Computed values

ordered Sn0.5Ge0.5S [Pmn21], under +1.5% shear between [001] and [010] by rev-vdW-DF2 → average nearest-neighbor distance 2.555 Å, shortest Sn–neighbor distance in the first coordination shell 2.658 Å, longest center-to-vertex distance in the Sn coordination polyhedron 2.667 Å
zirconium niobium titanium silicide ZrNbTi2Si4 [Pmmm] by PBE → calculated band gap 0.00 eV
ordered SnTiS0.5Se3.5 [P3m1], uniaxial strain ε = +2.4% along [11-20] by rev-vdW-DF2 → calculated band gap 0.00 eV
potassium hexabromoselenate(IV) (K2SeBr6) [Fm-3m], uniaxial strain ε = +0.5% along [110] by r²SCAN → calculated minimum direct band gap 2.248 eV
copper zinc oxide CuZnO2 [P3m1] by PBE → E_form -0.86 eV atom⁻¹
MgZn4O5 [I-4m2], at 5 GPa by r²SCAN → volume per atom 11.5 Å³/atom
aluminum vanadium carbide AlVC2 [P3m1], biaxially strained by +2% in the (0001) plane, cell otherwise fixed by TPSS → calculated band gap 0.00 eV
magnesium diiodide (MgI2), nanosheet by HSE06 → calculated minimum direct band gap 5.285 eV
lead cadmium selenide PbCdSe2 [R-3m] by PBE → E_form -0.52 eV atom⁻¹
VSiC2 [Pm] by PET-OMat-S (machine-learned potential) → lowest ω_opt(Γ) (< 0 if imaginary) 89.68 1/cm
Pd6Ge2Si [P-6], under +2.25% shear between [0001] and [11-20] by PBE → average nearest-neighbor distance 2.496 Å, shortest Pd–neighbor distance in the first coordination shell 2.445 Å, longest center-to-vertex distance in the Pd coordination polyhedron 3.253 Å
fluorite calcium difluoride, uniaxial strain ε = +2% along [001] by PBEsol → calculated band gap 7.08 eV [lab value: unstrained CaF2 (Fm-3m): band gap 11.8 eV]
PtZrSe2Te2, nanosheet, in-plane εxx = εyy = -1.5% by PBEsol → strain energy per atom 4.664 meV/atom, mean in-plane stress (σxx + σyy)/2 (negative in compression) -1.229 N/m
strontium ruthenium tin oxide Sr2RuSnO6 [P4/mmm], P = 2 GPa by PBE (remark: not the ground state; doubtful) → magnetization M 0.18 μ_B/atom
GeSi2O6 [C2] by HSE06 → calculated band gap 6.50 eV
zirconium(III) nitride (ZrN) [P63/mmc], uniaxial strain ε = -0.5% along [0001] by r²SCAN → lowest ω_opt(Γ) (< 0 if imaginary) 176.8 1/cm
ZrSnSi2O8 [I-4m2] by rigid-ion Morse (force field) → lowest ω_opt(Γ) (< 0 if imaginary) 134.2 1/cm
ordered NiGe0.5Si0.5 [P21/m], +2.4% (001) biaxial strain by MACE-MPA-0 (machine-learned potential) → volume per atom 13.1 Å³/atom
SrNb2O6 [P4/mmm], +0.75% biaxial strain in the (001) plane by PBEsol (remark: doubtful) → electron effective mass m* 0.39 m_e
CoFe [C2/m] by PW91 → E_form -0.04 eV atom⁻¹
ordered Ta1.6Nb0.4Si [C2/m] by PBE (remark: doubtful: it includes the strain energy of another functional's geometry) → E_form -0.01 eV atom⁻¹
WMoS4, sheet by TPSS → E_vac − E_CBM 4.01 eV
spinel tritin tetranitride by WC (remark: doubtful: the gap is so narrow that the bands may be crossed or inverted) → calculated minimum direct band gap 0.135 eV [lab value: band gap 1.6 eV (powder, soft X-ray absorption and emission spectroscopy)]
Pb-Bi compound PbBi [P4/mmm], lattice fixed to that of NaBi by SevenNet-0 (machine-learned potential) → Hill shear modulus 6.43 GPa, E_VRH 18.70 GPa, C11 80.36 GPa, C12 58.76 GPa, C13 67.02 GPa, C33 79.47 GPa
strontium yttrium tantalum oxide SrY2Ta2O9 [I4/mmm], P = 4 GPa by MACE-MPA-0 (machine-learned potential) → volume per atom 13.5 Å³/atom
strontium zirconium tin oxide Sr2ZrSnO6 [C2/m], lattice fixed to that of Sr2RuSnO6 by PBE → average nearest-neighbor distance 2.130 Å, ⟨d⟩ from the Zr site to its 6 NNs 2.060 Å
SrSbSe2H, sheet, on the lattice of SrSbSe2F by PBEsol → E_vac − EF 4.79 eV
lithium lead niobium oxide Li2PbNb2O7 [I4/mmm] by MACE-MPA-0 (machine-learned potential) → E_form -2.40 eV atom⁻¹
Ba-Al-Sn compound BaAlSn [P-6m2], lattice fixed to that of BaAlGe by r²SCAN → θD^el 297.0 K
CSi7 [R3], ε = -1.5% along [11-20], all other strain components zero by MACE-MPA-0 (machine-learned potential) → strain energy per atom 1.260 meV/atom, tension-positive uniaxial stress -1.754 GPa
ordered FeGe0.5Si0.5 [P-6m2], +2% (0001) biaxial strain by PBEsol → calculated band gap 0.00 eV
Al4NPAs2 [Cm], biaxially strained by +3% in the (001) plane, cell otherwise fixed by GFN1-xTB (tight binding) → strain energy per atom 16.04 meV/atom, mean in-plane stress σ∥ (positive = tensile) 4.219 GPa